First-principles data

crystal, symmetry, system, experimental value, functional, remark, result
Ga8Sn3Te17, P4, -, -, DD-RSH-CAM with spin-orbit coupling, -, theoretical Eg^dir − Eg (DD-RSH-CAM) 0.00 eV
Pd6Ni2Fe3Si2, I-43m, -, -, r2SCAN, -, crystallographic density Dx 9.49 g/cc; decomposition energy (negative if stable) 104 meV per atom; cohesive energy per atom 4.71 eV per atom; N(EF) 0.40 per eV per atom
Ba3V2Se2S6, I-43d, temperature: 300, -, "Boltzmann equation in PET-MAD, on a structure that the potential relaxed and DFT didn't", -, "phonon ⟨Γ/ω⟩ at room temperature (MLIP, BTE) 16.59 %"
Co4Ni4Pt, I4/mmm, -, -, r2SCAN, -, volume per atom 11.2 Å³/atom
BaBr2O6, C2/c, -, -, r2SCAN, -, net magnetic moment μ 0.00 μB/atom
baddeleyite-type NbON, -, start: r²SCAN, NbON (P21/c): band gap = 2.1 eV (film), G0W0 from r²SCAN, -, smallest direct energy gap from single-shot GW with r²SCAN orbitals and eigenvalues 2.64 eV; G₀W₀/r²SCAN gap difference Eg(direct) − Eg(fundamental) 0.17 eV
SnHfO4, Cmmm, -, -, "r²SCAN's harmonic phonons, and in part a learned potential's expansion of a structure that it relaxed and DFT didn't", -, band-gap ZPR with r2SCAN phonons -417 meV; Eg(300 K) − Eg(static) with r2SCAN phonons -485 meV; band gap temperature coefficient near 300 K (r2SCAN phonons) -0.479 meV/K
InBP2, I-42d, -, -, r²SCAN+rVV10, -, enthalpy of formation -0.21 eV per atom
Cd2Cs2Te3, C2/c, -, -, r²SCAN+rVV10, -, G-modulus 10 GPa; tensile modulus 25 GPa
PtMgO3, R-3, -, -, r2SCAN, -, theoretical band-gap energy 2.51 eV
V2MgN3, P6_3/mcm, "double counting: following, bands: r2scan, kelvin: 600, wavelength: 5000", -, r²SCAN+DMFT at 600 K with no U on the anions, -, "Eg from paramagnetic DMFT optics 0.0 eV; R(5000 nm) from DMFT 67 %; DMFT-calculated linear absorption coefficient for 5000 nm light 11.8 per μm; ratio of DMFT to DFT optical spectral weight up to 0.5 eV 166 %; α_sol (flat surface, DMFT) 56 %; visible light transmittance of a 10 nm metal film (DMFT) 36 %"
Zr8S13Cl, R3, -, -, r2SCAN, -, volume per atom 22.3 Å³/atom
RuO2, I4/m, -, RuO2 (P42/mnm): volume = 10.45 Å³/atom (diffraction), r²SCAN+rVV10, -, volume per atom 13.0 Å³/atom
Bi2PbO4, R-3m, -, -, "Meep, on r²SCAN with the gap of HSE06", -, wire-grid PER at 193 nm 30.9 dB; optical transmission through the wire-grid polarizer (WGP) at 193 nm 28 %
CdMo3Se4, P-1, -, -, r2SCAN, -, volume per atom 21.0 Å³/atom
MoWMgN4, R3m, temperature: 300, -, r2SCAN, -, c-axis lattice thermal conductivity at room temperature from the Boltzmann transport equation with r2SCAN 23.29 W/(m K); increase in κL from natural abundance to isotopically pure at room temperature in r2SCAN 22.8 %
Sn2In2Te3, R-3m, -, -, vdW-DF-cx, -, net magnetic moment μ 0.00 μB/atom
In3Mg3Pb3Na2KSe12, Imma, -, -, r2SCAN, without LO-TO splitting, maximum zone-center phonon frequency (no LO-TO splitting) 279 cm⁻¹
ScAl3N4, Amm2, -, -, r2SCAN, -, ε∞ (r2SCAN) 4.92
ZnAlGeN3, C222, -, -, HSE06, -, theoretical lowest direct bandgap 3.38 eV; theoretical Eg^SOC 3.38 eV
ScHgCsSe3, P3m1, -, -, HSEsol, -, volume per atom 28.5 Å³/atom
Sc2SbTe, P6_3/mmc, -, -, r2SCAN, -, crystallographic density Dx 5.51 g/cc; decomposition energy (negative if stable) -13 meV per atom; cohesive energy per atom 4.49 eV per atom; N(EF) 0.63 per eV per atom
Ta2Au3Cu3Te8, R3m, "temperature: 600, bands: hse06, carriers: holes, doping: 19", -, "AMSET without the carriers' screening of phonons (r²SCAN's bands fitted to HSE06's, with spin-orbit coupling)", -, "μh (AMSET, 600 K) 126 cm²/(V s); second-best-axis μp at 600 K computed with AMSET 131 cm²/(V s); polar optical phonon (POP) fraction of intrinsic hole scattering at 600 K 90 %; polar optical phonon scattering rate of holes in the pure crystal at 600 K 24.5 per ps; μp from AMSET at 600 K and 10¹⁹ holes/cm³ 75 cm²/(V s); AMSET electrical conductivity at 600 K for a hole concentration of 10¹⁹ cm⁻³ 120 S/cm"
Pt6TaHf2 (001) surface, Cmcm, -, -, r2SCAN, -, WF 4.35 eV
IrRh3Sc4 (312) surface, P4/mmm, -, -, r2SCAN, -, surface energy γ 2.04 J m⁻²
BeSiS3, C222_1, temperature: 300, -, r²SCAN+rVV10, -, "highest principal lattice thermal conductivity (LTC) at room temperature from an r2SCAN phonon BTE calculation 27.98 W/(m K); isotropic average of the lattice thermal conductivity tensor at room temperature without isotopic disorder (phonon Boltzmann equation, r2SCAN meta-GGA) 24.81 W/(m K); four-phonon contribution to the total scattering rate of heat-carrying phonons at room temperature (BTE, r2SCAN) 4.8 %; r2SCAN BTE mean free path Λ50 at 50% thermal conductivity accumulation at room temperature 97.3 nm; a-axis lattice thermal conductivity at room temperature (r2SCAN, phonon BTE) 27.20 W/(m K); r2SCAN lattice thermal conductivity κL in the b direction at room temperature from the phonon Boltzmann equation 17.29 W/(m K)"
BeB2CN4, Pmn21, temperature: 900, -, Boltzmann equation in the hybrid HSE06, -, HSE06-BTE ⟨κl⟩ at 900 K 105.01 W/(m K); lowest principal lattice thermal conductivity (LTC) at 900 K from an HSE06 phonon BTE calculation 92.53 W/(m K); highest-to-lowest directional ratio of lattice thermal conductivity κl at 900 K obtained by solving the BTE with HSE06 1.25; mean ratio of phonon linewidth to phonon frequency at 900 K from the Boltzmann equation with HSE06 force constants 0.34 %; off-diagonal share of the lattice thermal conductivity at 900 K in an HSE06 BTE calculation 1.21 %
Al2CN, Pmc2_1, spin polarization neglected, -, r2SCAN, -, volume per atom 11.3 Å³/atom
Os3Sc2Si (10-13) surface, P6_3/mmc, -, -, r2SCAN, -, surface energy γ 2.13 J m⁻²
Ti2AlCs2BO8, I-42d, -, -, evGW0, -, theoretical band-gap energy 7.32 eV
Au3Ta, I4/mmm, -, -, r²SCAN+rVV10, -, volume per atom 17.0 Å³/atom
Hf2InB2, P-6m2, -, -, r2SCAN, -, volume per atom 14.7 Å³/atom